Formula & Symmetry & System & Functional & Calculated band gap [eV] & experimental value \\
\hline
WMo$_2$Ni$_2$ & C2/m, #12 & +2% uniaxial strain parallel to [100] & DFT-PBE & 0.00 & - \\
rock-salt SrTe & Fm-3m, #225 & - & DFT-PBE & 1.77 & smallest direct gap 3.6 eV (optical spectroscopy) \\